Computed values

In experiments on KCN (Fm-3m), the density is 1520 kg/m³ (289 K). r2SCAN gives KCN (Cmc21) a D_calc of 2.20 g cm⁻³, an energy relative to competing phases of 646 meV/atom, a crystal binding energy relative to isolated atoms of 4.27 eV/atom and a Fermi-level density of states of 0.17 per eV per atom.

PBEsol predicts that RhTe3 (Pnnm) has a D_calc of 8.07 g cm⁻³ and a Fermi-level density of states of 0.13 per eV per atom.

r2SCAN gives LiLuI4 (P2/c) a formation enthalpy of -1.46 eV/atom.

r2SCAN gives Cs2KYF6 (Fm-3m) a formation enthalpy of -3.60 eV/atom.

r2SCAN+rVV10 predicts that Tl2AgSbSe4 (C2/c) has a modulus of rigidity of 16 GPa and a modulus of elasticity in tension of 43 GPa.

HSE06 gives K3As (R3m) a net magnetic moment μ of 0.00 Bohr magnetons per atom.

HSE06 predicts that cubic perovskite CsCaCl3 (Pm-3m) has a formation enthalpy of -2.45 eV/atom.

r2SCAN+rVV10 gives TlAuS (Imma) a net magnetic moment μ of 0.00 Bohr magnetons per atom.

r2SCAN+U gives Cs2CrCl4 (Cmce) (remark: the magnetic order is undecided) a net magnetic moment μ of 0.57 Bohr magnetons per atom.

r2SCAN gives UFe2P2 (I4/mmm) (no spin) an average volume per atom of 13.2 A^3/atom.

r2SCAN predicts that Cs2Cu3Se3 (P4/nmm) has a D_calc of 5.64 g cm⁻³, an energy relative to competing phases of 51 meV/atom, a crystal binding energy relative to isolated atoms of 3.24 eV/atom and a Fermi-level density of states of 0.52 per eV per atom.

HSE06 gives LuBi2O4I (P4/mmm) a calculated band-gap energy of 2.39 eV.

r2SCAN predicts that TbCrO4 (P21/c) (bands: r2scan) has a frontier d-band width W of 0.82 eV, a largest transfer integral within the frontier d-band manifold of 0.109 eV, an effective lattice dimensionality set by the strong intersite hopping amplitudes of 1 and a spread of the on-site energies of the frontier d orbitals of 0.00 eV.

r2SCAN+rVV10 predicts that RbTlTe2 (I4/mcm) has a D_calc of 6.22 g cm⁻³ and a crystal binding energy relative to isolated atoms of 2.72 eV/atom.

As measured, URu2Si2 (I4/mmm) has a volume of 16.40 Å³/atom (diffraction). PBE gives URu2Si2 (I4/mmm) an average volume per atom of 16.5 A^3/atom.

r2SCAN predicts that cubic Laves phase YAl2 has an average volume per atom of 20.2 A^3/atom.

r2SCAN+U predicts that Ca4MnO5 (R-3m) has a formation enthalpy of -3.01 eV/atom.

HSE06 gives PbLuAgF6 (P312) an average volume per atom of 18.1 A^3/atom.

r2SCAN gives KMoS2 (P2/c) a formation enthalpy of -1.01 eV/atom.

r2SCAN+U+rVV10 gives VReBr2Cl4 (C2) a formation enthalpy of -1.00 eV/atom.

HSEsol gives Cs2PdI2Cl4 (I4/mmm) a calculated band-gap energy of 1.76 eV.

r2SCAN gives Cu2(PO4)F (C2/c) a degree of spin polarisation of a current flowing in the best direction of 0.0 %, a maximum altermagnetic spin splitting of 0.00 eV, an avg. altermagnetic splitting ΔE_avg of 0.000 eV and a stabilization energy of the best altermagnetic state over the best non-altermagnetic state of -2.1 meV per magnetic atom.

PBE predicts that ThFe5 (P6/mmm) has a largest site-resolved magnetic moment of 2.19 Bohr magnetons, a magnetic polarization J of 1.32 T, an abs(P(EF)) of 4 % and a FM stabilisation energy against the most favourable competing order of 73 meV per magnetic atom.

r2SCAN gives Gd2Pt15Cd3 (R-3m) a D_calc of 17.85 g cm⁻³, an energy relative to competing phases of 49 meV/atom, a crystal binding energy relative to isolated atoms of 5.35 eV/atom and a Fermi-level density of states of 0.99 per eV per atom.

constrained RPA (on PBEsol's bands without spin) gives RbFeF3 (Cmmm) a constrained-RPA on-site interaction U for the frontier d manifold of 7.1 eV, a JH (cRPA, frontier d bands) of 0.61 eV, a U/W (cRPA, frontier d bands) of 3.19 and an energy cost of moving an electron between two ions divided by the hopping broadening of its orbitals of 6.23.

r2SCAN gives BaMg2N2 (P-3m1) a D_calc of 4.52 g cm⁻³, an energy relative to competing phases of 70 meV/atom and a crystal binding energy relative to isolated atoms of 3.75 eV/atom.

r2SCAN+rVV10 predicts that K4Na2S3 (Ama2) has a net magnetic moment μ of 0.00 Bohr magnetons per atom.

HSE06 gives BaCdAsF (P4/nmm) a calculated band-gap energy of 1.65 eV.

HSE06 predicts that As2Te6Cl4 (C2) has a calculated Eg (direct) of 1.59 eV.

Experiment gives Na2O (Fm-3m) a formation enthalpy of -414.22 kJ/mol, or -1.431 eV/atom (298.15 K). r2SCAN gives Na2O (P4/nmm) (nonmagnetic calculation) a formation enthalpy of -1.25 eV/atom.

r2SCAN predicts that Y2PtTl (P4/mmm) has an average volume per atom of 24.2 A^3/atom.

r2SCANh gives LiTlS2 (Pna21) a net magnetic moment μ of 0.00 Bohr magnetons per atom.